compound & space group & system & method & remark & result & lab value \\
\hline
rock-salt AgBr & - & - & SCAN & - & ΔH$_f$ -0.40 eV/atom & formation enthalpy = -23.78 kcal/mol (298.15 K) \\
HoNiSb & F$\bar{4}$3m & - & r²SCAN0 & 4f levels left out & calculated direct band gap 2.20 eV & - \\
cubic Laves phase LaRh$_2$ & - & - & optB86b-vdW & - & ΔH$_f$ -0.70 eV/atom & - \\
wurtzite InN & P6$_3$mc & - & r²SCAN+rVV10 & without LO-TO splitting & highest phonon wavenumber at q = 0 (without LO–TO splitting) 579 cm⁻¹ & InN (F-43m): highest zone-centre phonon = 457 cm⁻¹ (film, Raman scattering) \\
cubic BaF$_2$ & - & - & r²SCAN0 & - & B$_0$ 63 GPa & bulk modulus = 57.8 GPa (frankdicksonite, single crystal, 298 K, adiabatic) \\
zinc-blende CuCl & - & - & HSE06 & - & calculated direct band gap 2.35 eV & band gap = 3.4 eV (0 K) \\
USi$_3$ & Pm$\bar{3}$m & - & PBEsol & - & magnetic moment per atom 0.00 Bohr magnetons per atom & - \\
Ag$_3$PO$_4$ & P$\bar{4}$3n & - & HSEsol & - & calculated energy gap 1.69 eV & - \\
BeBr2 & Ibam & - & rVV10 & - & ΔH$_f$ -0.97 eV/atom & formation enthalpy = -355.7 kJ/mol (powder, 298.15 K, evaluated thermochemical table) \\
CrOCl & Pmmn & - & r²SCAN & - & c$_{33}$ 15.8 GPa; c$_{44}$ 5.9 GPa; c$_{66}$ 59.4 GPa & - \\
K$_2$AgIn$_3$Se$_6$ & C2/c & after r2SCAN+rVV10 structural relaxation & HSE06 & - & calculated direct band gap 2.10 eV & - \\
YMnO3 & P63cm & - & revTPSS & - & magnetic moment per atom 0.27 Bohr magnetons per atom & YMnO3 (hexagonal, P63cm): saturation moment per atom = 0.04 μB (in a saturating field, average per Mn over oxygen-deficient strained film on Al2O3 with coexisting ferromagnetic and antiferromagnetic regions, SQUID magnetometry) \\
monoclinic La$_2$Ti$_2$O$_7$ & - & - & PBE & - & ΔH$_f$ -3.34 eV/atom & - \\
weissbergite (TlSbS$_2$) & P$\bar{1}$ & after r2SCAN+rVV10 structural relaxation & CAM-B3LYP & - & calculated direct band gap 4.38 eV & smallest direct gap = 1.69 eV (300 K, reflectivity) \\
ilmenite CoTiO$_3$ & - & - & revPBE+D3 & D3 may have made this false; the highest of several in any direction & ω$_{LO}$(q → 0) 678 cm⁻¹ & - \\
β-MnS & F-43m & - & PBE+D3 & D3 may have made this false & lattice parameter a 5.374 Å & a = 5.611 Å (sphalerite, 298 K, X-ray diffraction) \\
monticellite (CaMgSiO4) & Pnma & - & r²SCAN+rVV10 & - & lattice parameter a 11.040 Å; lattice parameter b 6.350 Å; unit-cell edge length c 4.804 Å & a = 11.11, b = 6.389, c = 4.828 Å (diffraction, on the paper's own axes) \\
tremolite Ca$_2$Mg$_5$Si$_8$O$_{22}$(OH)$_2$ & - & - & r²SCAN+D4 & - & calculated energy gap 5.83 eV & - \\
IrSb3 & Im-3 & - & OFR2 & - & lattice parameter a 9.275 Å & a = 9.253 Å \\
osbornite (TiN) & - & - & RPBE & - & lattice parameter a 4.274 Å & a = 4.24 Å (cubic, 298 K) \\
InI & Cmcm & - & PBEsol & - & V/N 34.6 A^3/atom & volume = 37.35 Å³/atom (diffraction) \\
orthorhombic BaZn$_2$As$_2$ & - & - & revTPSS & - & calculated energy gap 0.18 eV & BaZn2As2 (tetragonal ThCr2Si2-type (beta), I4/mmm): band gap = 0.23 eV (ceramic, four-probe dc conductivity) \\
monoclinic B$_2$S$_3$ & P2$_1$/c & - & r²SCAN+D4 & - & calculated energy gap 2.35 eV & B2S3 (phase not stated): band gap = 3.7 eV \\
α-CuN$_3$ & - & - & PBEsol & - & ΔH$_f$ 0.54 eV/atom & formation enthalpy = 66.7 kcal/mol (298 K, azide) \\